We ran r2SCAN+D3(BJ) on CuBrCl (P2_1/m) (at the lattice parameters of AgBrCl) (remark: without LO-TO splitting) and found that its highest zone-center phonon is 264 cm⁻¹.
When LiHg2GaTe4 (I-42m) is calculated with r²SCAN, the theoretical band gap is 0.8 eV.
When BaZn (Cmcm) is calculated with GGA-PBEsol, the phonon-limited resistivity at 300 K is 87 μΩ cm.
When Bi2Te2O7 (C2/m) (-1% uniaxial strain along [100]) is calculated with r²SCAN, the volume is 17 Å³ per atom.
We ran GGA-PBEsol on RbNaH2Cl4 (I422) and found that its electron effective mass is 0.44 electron masses.
When Ti2NbV3N6 (R3) is calculated with vdW-DF-cx (remark: doubtful: it includes the strain energy of another functional's geometry), the formation energy is -1.4 eV per atom.
When Sr2TlTaO6 (Fm-3m) is calculated with r2SCAN-L, the volume is 14 Å³ per atom.
When ferroelectric LiNbO3 ((11-20) plane strained biaxially by +1%, remaining dimensions unchanged) is calculated with N12, the energy relative to the unstrained cell is 1.203 meV/atom and the mean in-plane stress, positive in tension is 2.749 GPa.
We ran PET-OMat-S (machine-learned potential) on PdAg3 (Pm-3m) and found that its volume is 17 Å³ per atom.
We ran rev-vdW-DF2 on Sn3S5Te (P3m1) and found that its density of states within about 0.2 eV of the Fermi level is 0.183 states/eV per atom.
When LaPd2Pt2Ag (Imm2) (on the lattice of SrPd2Pt2Ag) is calculated with GGA-PBEsol (remark: without LO-TO splitting), the highest zone-center phonon is 264 cm⁻¹.
When CsRbSe (P4_2/mmc) is calculated with GGA-PBEsol, the static dielectric constant is 7.
We ran r²SCAN on K3GeSe3 (C2/m) and found that its volume is 32 Å³ per atom.
We ran HSE on MgZn4Se2STe2 (Cm) and found that its theoretical band gap is 2.1 eV.
When La2PdGa (Amm2) is calculated with r²SCAN, the theoretical band gap is 0.0 eV.
We ran r2SCAN+D4 on MgCd2BeTe4 (Pm) and found that its hole mass (harmonic mean over directions) is 0.366 m_e.
We ran r²SCAN on CuIn3As2S2 (P-4m2) (on the lattice of CuIn3P2S2) (remark: without LO-TO splitting) and found that its highest zone-center phonon is 318 cm⁻¹.
When KAg2BiCl6 (R-3) is calculated with r2SCAN0, the theoretical smallest direct gap is 5.544 eV.
We ran revTPSS on Sr2YLaIr (P4/mmm) and found that its volume is 38 Å³ per atom.
As measured, Ru (P63/mmc) has a volume of 13.57 Å³/atom (diffraction). When hcp Ru (P6_3/mmc) is calculated with r²SCAN, the volume is 14 Å³ per atom.
We ran r²SCAN on ZrIr2Zn (Fm-3m) (at the lattice parameters of ZrCu2Zn) and found that its theoretical band gap is 0.0 eV.
We ran SevenNet-l3i5 (machine-learned potential) on La3Zn2Ge (P4/mmm) and found that its shear modulus (Hill average) is 16.20 GPa, its Young's modulus (Hill average) is 43.88 GPa, its elastic constant C11 is 60.56 GPa, its elastic constant C12 is 45.16 GPa, its elastic constant C13 is 45.06 GPa and its elastic constant C33 is 58.82 GPa.
We ran HSE on ordered In0.25Al0.75As (I-42m) and found that its theoretical smallest direct gap is 2.175 eV.
When Bi4Se4IBr2Cl (Cm) is calculated with optPBE-vdW, the electron effective mass is 0.28 electron masses.
When TaOs2In (Fm-3m) is calculated with MACE-MPA-0 (machine-learned potential), the bulk modulus is 268 GPa.
When Ru3Ir (Pmm2) is calculated with r²SCAN, the phonon-limited resistivity at 300 K is 7 μΩ cm.
We ran r²SCAN on Ru4NiPdAl4 (Amm2) (uniaxial [001] strain of -1.5%, laterally clamped) and found that its lowest optical phonon at the zone centre (negative if imaginary) is -41.37 cm⁻¹.
We ran GGA-PBEsol on Ir2PtCuAl4 (C222) and found that its volume is 14 Å³ per atom.
When CsZnBiBr6 (P312) (at the lattice parameters of CsCdBiBr6) is calculated with GGA-PBEsol (remark: without LO-TO splitting), the highest zone-center phonon is 164 cm⁻¹.
We ran r²SCAN on La2InSi2 (Immm) and found that its lattice constant a is 4.437 Å, its lattice constant b is 6.112 Å, its lattice constant c is 9.343 Å, its density is 5.881 g/cm³ and its mean distance to the nearest neighbour is 2.806 Å.
We ran optPBE-vdW on HfTa3Ga2N2 (P3m1) and found that its density of states within about 0.2 eV of the Fermi level is 0.387 states/eV per atom.
We ran r²SCAN on Nb3Ta2Mo2 (R-3m) (at the lattice parameters of Nb3W2Mo2) and found that its resistivity from phonons at 300 K (in the basal plane) is 12.99 μΩ cm, its resistivity from phonons at 300 K (along c) is 14.16 μΩ cm, its electron-phonon coupling constant λ is 0.621 and its electrons' mean free path at 300 K is 5.766 nm.